DFT results

When Nb₂V₂C₃ in R3m is calculated with r2SCAN+rVV10+SOC, the calculated band gap is 0.00 eV.

When rock-salt YN in Fm3̄m (+3% [001] uniaxial strain, lateral dimensions fixed) is calculated with optB88-vdW (remark: without LO-TO splitting), the top optical phonon is 210 cm⁻¹.

When cinnabar CdTe in P3₁21 (biaxial ε∥ = -1.2%, (101̄0) plane) is calculated with Stillinger-Weber (force field), the volume is 32.1 Å³ per atom. When unstrained CdTe (F-43m) is measured, the volume is 34.01 Å³/atom (diffraction).

We ran PBEsol on Sc₂CuSi₂ in P4/mbm (remark: without LO-TO splitting) and found that its top optical phonon is 419 cm⁻¹.

We ran HSE06 on rock-salt TiC in Fm-3m (+1.5% uniaxial strain along [001]) and found that its lowest optical phonon at the zone centre (negative if imaginary) is 489.7 cm⁻¹.

We ran MACE-MPA-0 (machine-learned potential) on Y₂O₂Te in P3̄m1 (remark: without LO-TO splitting) and found that its top optical phonon is 347 cm⁻¹.

We ran PET-OMat-S (machine-learned potential) on Ga₂B₂N₂SbAs in Cm and found that its energy of formation is -0.04 eV per atom.

We ran WC on BiTaO4 in I41/a and found that its volume is 13.4 Å³ per atom. When BiTaO4 (Pnna) is measured, the volume is 13.72 Å³/atom (diffraction).

We ran HSE06 on Li₂CuNi₅ in I4/mmm (remark: doubtful) and found that its energy of formation is -0.13 eV per atom.

When YPtZnAl2 in I4mm is calculated with PBEsol, the elastic constant C33 is 158.8 GPa, the elastic constant C44 is 46.50 GPa, the Drude plasma energy (mean over directions) is 5.355 eV, the Drude plasma energy (in the basal plane) is 5.558 eV, the Drude plasma energy (along c) is 4.925 eV and the resistivity times mean free path, ρλ (mean over directions) is 11.54 10⁻¹⁶ Ω m².

We ran r²SCAN on Hf₂MgN in Cmcm (using the Hf₂ZnN cell parameters) and found that its mean distance to the nearest neighbour is 2.287 Å and its mean distance from the Mg site to its 2 nearest neighbours is 2.575 Å.

When CdGaBiTe in R3m is calculated with r²SCAN, the density of states within about 0.2 eV of the Fermi level is 0.032 states/eV per atom.